Calculated properties

Ge1 Li1 S1 (space group P-3m1, trigonal) | HSE06 | computed bandgap 0.45 eV
Hg1 Se2 Zn1 (space group P-4m2, tetragonal) | HSE06 | computed bandgap 0.91 eV
O8 Si1 Sn3 (space group Cmmm, orthorhombic) | HSE06 | computed bandgap 3.32 eV
F7 K3 Si1 (space group P4/mbm, tetragonal) | HSE06 | computed bandgap 8.58 eV
Th2Cu (space group I4/mcm) | r2SCAN+rVV10 | computed bandgap 0.00 eV; vs expt.: band gap 0 eV (a metal, no gap)
As2 Cu1 Li5 (space group P-6m2, hexagonal) | r2SCAN+rVV10 | computed bandgap 0.00 eV
Li2MnP2 (space group I-42d) | r²SCAN | computed bandgap 0.00 eV
SnGeSe2 (space group R-3m) | HSE06 | computed bandgap 0.00 eV
β-mercuric iodate | G0W0 with spin-orbit coupling | computed bandgap 4.40 eV
As2 Ge2 Te1 (space group Cc, monoclinic) | HSE06 | computed bandgap 0.74 eV
H1 In1 S1 Se1 (space group Cmc21, orthorhombic) | HSE06 | computed bandgap 2.18 eV
TlScTe2 (space group R-3m) | r2SCAN+rVV10 | computed bandgap 0.16 eV
O3 Rb1 Te1 (space group Fm-3m, cubic) | r²SCAN | computed bandgap 0.12 eV
Cs1 Cu1 Mo1 S4 (space group I-4, tetragonal) | r2SCAN+rVV10 | computed bandgap 1.50 eV
Cd1 Mg1 P4 Sn2 (space group I-4, tetragonal) | r²SCAN | computed bandgap 1.32 eV
Ni2 P2 Yb1 (space group I4/mmm, tetragonal) | r²SCAN | computed bandgap 0.00 eV
Se4 Y5 (space group I4/m, tetragonal) | GGA-PBEsol | computed bandgap 0.00 eV
rubidium hexachloroplumbate (space group Fm-3m, cubic) | r2SCAN+rVV10 | computed bandgap 1.46 eV
Sr2LaH7 (space group Immm) | HSE06 | computed bandgap 1.63 eV
Al1 In1 Te3 (space group Cc, monoclinic) | HSE06 | computed bandgap 1.61 eV
Ba1 La1 O9 Rb1 Ti3 (space group Pmn21, orthorhombic) | HSE06 | computed bandgap 3.28 eV
La4 O15 Sr1 Ti4 (space group P3c1, trigonal) | DD-RSH-CAM with spin-orbit coupling | computed bandgap 5.45 eV; vs expt.: La4 O15 Sr1 Ti4 (P-3c1): band gap 3.82 eV (powder, diffuse reflectance onset)
zinc metasilicate (space group R-3c, rhombohedral) | HSE06 | computed bandgap 5.84 eV
Cu1 Ga2 I1 Se3 (space group Cm, monoclinic) | HSE06 | computed bandgap 1.62 eV